Simulation summary

[r2SCAN] Ca1 Ga2 Pd1 Pt1 (space group I-4m2): volume = 18.6 Å³ per atom
[r2SCAN+D3(BJ)] alpha-Bi2SeO5, (100) in-plane biaxial strain of +1.6%: lattice constant a = 11.20 Å, lattice constant b = 16.53 Å, lattice constant c = 5.568 Å, density = 7.433 g/cm³, mean distance to the nearest neighbour = 1.930 Å, shortest distance from O to its first shell of neighbours = 1.693 Å [experiment: Bi2SeO5 (Aem2): a = 11.425, b = 16.244, c = 5.487 Å (293 K, diffraction, on the paper's own axes)]
[HISS] γ-titanium aluminide, uniaxial [001] strain of -3%, laterally clamped: calculated band gap = 0.00 eV [experiment: unstrained TiAl (phase not stated): band gap = 0 eV (metallic, no gap)]
[HSE06] Ag1 Eu1 F1 Se1 (space group P4/nmm), uniaxially strained by +1% along [110]: lowest optical phonon at the zone centre (negative if imaginary) = 44.35 cm⁻¹
[HSE06] Ag2 Ge1 Sc1 (space group P4/mmm): formation energy = -0.29 eV per atom
[LDA] Br6 P1 Rb1 (space group C2/m), (001) in-plane biaxial strain of -1.5%: volume = 29.6 Å³ per atom
[rev-vdW-DF2] Tl2O (space group P-3m1): volume = 23.6 Å³ per atom [experiment: Tl2O (R-3m): volume = 22.51 Å³/atom (diffraction)]
[r2SCAN+D3(BJ)] B2 Cu2 S1 Te3 (space group C2): mean electron effective mass = 0.40 electron masses
[r2SCAN+SOC] Ga2 Hf3 Mo1 (space group P2/m): calculated band gap = 0.00 eV
[HSE06] C1 Ge2 La1 Mo2 (space group P4/mmm): bulk modulus = 173 GPa
[PBEsol] Hf2CrMn2Fe (space group C2/m) (remark: without LO-TO splitting): highest zone-center phonon frequency = 346 cm⁻¹
[r2SCAN] titanite-type CaGe2O5 (space group C2/c), (001) in-plane biaxial strain of +1%: lattice constant a = 6.624 Å, lattice constant b = 8.875 Å, lattice constant c = 6.877 Å, density = 4.767 g/cm³, mean distance to the nearest neighbour = 1.841 Å, shortest distance from Ca to its first shell of neighbours = 2.300 Å [experiment: unstrained CaGe2O5 (phase not stated): density = 4.86 g/cm³]
[HSE06] C1 Ga2 Mn2 Y1 (space group P4/mmm), uniaxially strained by -1% along [100]: calculated band gap = 0.00 eV
[PET-OMAD-S (machine-learned potential)] In2 N4 Sc1 Y1 (space group P4/mmm), (001) in-plane biaxial strain of +2.4%: energy relative to the unstrained cell = 13.56 meV/atom, mean in-plane stress, positive in tension = 6.752 GPa
[LDA] F (space group P63/m), at 1 GPa: volume = 10.9 Å³ per atom
[GW (G₀W₀@r2SCAN)] Cs2SrZn2Se2S2 (space group C2/m): calculated band gap = 3.78 eV